Computed values

With PET-OMat-S+D3(BJ) (machine-learned potential), we obtain for alpha-AlF3 (R-3c) (on the lattice of GaF3) an elastic stiffness constant C$_{44}$ of 80.15 GPa, a Poisson's ratio ν$_{H}$ in the Hill approximation of -0.162, a longitudinal wave speed c$_{L}$ in a polycrystal of 6.125 km/s, an aggregate shear-wave velocity V$_{S}$ of 4.623 km/s and a Debye temperature Θ$_{D}$ from the average sound velocity of 646.2 K.

Calculations on Al$_{2}$CS (P3m1) (constrained to the Ga$_{2}$CS lattice) with PET-OMat-S (machine-learned potential) yield an elastic stiffness constant C$_{44}$ of 36.27 GPa, a Poisson's ratio ν$_{H}$ in the Hill approximation of 0.161, a longitudinal wave speed c$_{L}$ in a polycrystal of 7.161 km/s, an aggregate shear-wave velocity V$_{S}$ of 4.550 km/s and a Debye temperature Θ$_{D}$ from the average sound velocity of 585.0 K.

Calculations on Ge$_{4}$Sn (R3m) with MACE-MPA-0 (machine-learned potential) yield an elastic stiffness constant C$_{44}$ of 26.26 GPa, a Poisson's ratio ν$_{H}$ in the Hill approximation of 0.297, a theoretical Vickers hardness (H$_{v}$, empirical model) of 4.445 GPa, a longitudinal wave speed c$_{L}$ in a polycrystal of 4.383 km/s, an aggregate shear-wave velocity V$_{S}$ of 2.355 km/s and a Debye temperature Θ$_{D}$ from the average sound velocity of 265.6 K.

With PBE+D3, we obtain for As$_{2}$In$_{4}$PSb (P-42m) (remark: doubtful) an elastic stiffness constant C$_{44}$ of 28.99 GPa, a Poisson's ratio ν$_{H}$ in the Hill approximation of 0.303, a theoretical Vickers hardness (H$_{v}$, empirical model) of 3.448 GPa, a longitudinal wave speed c$_{L}$ in a polycrystal of 3.917 km/s, an aggregate shear-wave velocity V$_{S}$ of 2.082 km/s and a Debye temperature Θ$_{D}$ from the average sound velocity of 222.8 K.

Calculations on P$_{6}$PbSn$_{2}$Zn$_{3}$ (P-4m2) with DFT (PBE) yield an elastic stiffness constant C$_{44}$ of 47.38 GPa.

Calculations on CaO$_{6}$Sc$_{2}$Zr (R3) with SevenNet-l3i5 (machine-learned potential) yield an elastic stiffness constant C$_{44}$ of 64.64 GPa, a Poisson's ratio ν$_{H}$ in the Hill approximation of 0.305, a longitudinal wave speed c$_{L}$ in a polycrystal of 7.596 km/s, an aggregate shear-wave velocity V$_{S}$ of 4.024 km/s and a Debye temperature Θ$_{D}$ from the average sound velocity of 571.2 K.

With MACE-MPA-0 (machine-learned potential), we obtain for AgAu$_{2}$Sn$_{3}$ (P-3m1) an elastic stiffness constant C$_{44}$ of 16.60 GPa.

With WC, we obtain for W an elastic stiffness constant C$_{44}$ of 148.1 GPa, a Poisson's ratio ν$_{H}$ in the Hill approximation of 0.293, a longitudinal wave speed c$_{L}$ in a polycrystal of 5.231 km/s, an aggregate shear-wave velocity V$_{S}$ of 2.833 km/s and a Debye temperature Θ$_{D}$ from the average sound velocity of 374.9 K. Experimentally, W (Im-3m) has a C44 of 151 GPa (bcc, single crystal, 298 K), a Poisson's ratio of 0.28 (polycrystal, 295 K), a longitudinal speed of sound of 5.2 km/s (isotropic material), a transverse speed of sound of 2.865 km/s (bcc, polycrystal, powder-sintered, density 18.780 g/cm3) and a Debye temperature of 383 K (compiled low-temperature limit).